clausthalite (PbSe)
functional: DFT-PBE
energy of formation: -0.56 eV per atom
experiment: formation enthalpy = -100 kJ/mol (cubic, 298 K)

NaInSe$_{2}$ in R$\bar{3}$m, #166, on the r2SCAN structure
functional: G0W0 from r2SCAN, plus r2SCAN's shift by spin-orbit coupling
calculated least direct gap: 2.34 eV

SrMgSnSe4 in Fdd2, on the r2SCAN+rVV10 structure
functional: HISS
calculated band gap: 3.26 eV
experiment: SrMgSnSe4 (orthorhombic): band gap = 1.8 eV

LuCd$_{4}$O(BO$_{3}$)$_{3}$ in Cm, #8
functional: DFT-PBE
lattice constant a: 8.006 Å
lattice constant b: 15.910 Å
lattice constant c: 3.492 Å
cell angle β: 100.01 degrees

KEuSiS$_{4}$ in P2$_{1}$, #4
functional: PBE0
net moment: 0.86 μB per atom

barite (BaSO$_{4}$)
functional: optB86b-vdW
lattice constant a: 8.873 Å
lattice constant b: 5.437 Å
lattice constant c: 7.154 Å
experiment: a = 8.881, b = 5.454, c = 7.157 Å (293 K, diffraction, on the paper's own axes)

TaCl$_{4}$ in C2/m, #12
functional: BEEF-vdW
volume: 27.5 Å³ per atom
experiment: volume = 24.57 Å³/atom (diffraction)

rock salt NbC
functional: optB88-vdW
lattice constant a: 4.492 Å
experiment: a = 4.47 Å (face centered cubic)

tetragonal AgInS$_{2}$
functional: DFT (LDA)
lattice constant a: 5.727 Å
lattice constant c: 11.247 Å
experiment: a = 5.879, c = 11.204 Å (single crystal, powder X-ray diffraction)

MnAl2O4 spinel in Fd-3m
functional: r2SCAN+rVV10
calculated band gap: 3.17 eV

zircon-type CeVO$_{4}$
functional: r2SCAN+D3
net moment: 0.17 μB per atom

zinc-blende CdTe in F-43m
functional: vdW-DF-cx
remark: without LO-TO splitting
top optical phonon: 140 cm⁻¹
experiment: highest zone-centre phonon = 141 cm⁻¹ (Raman scattering)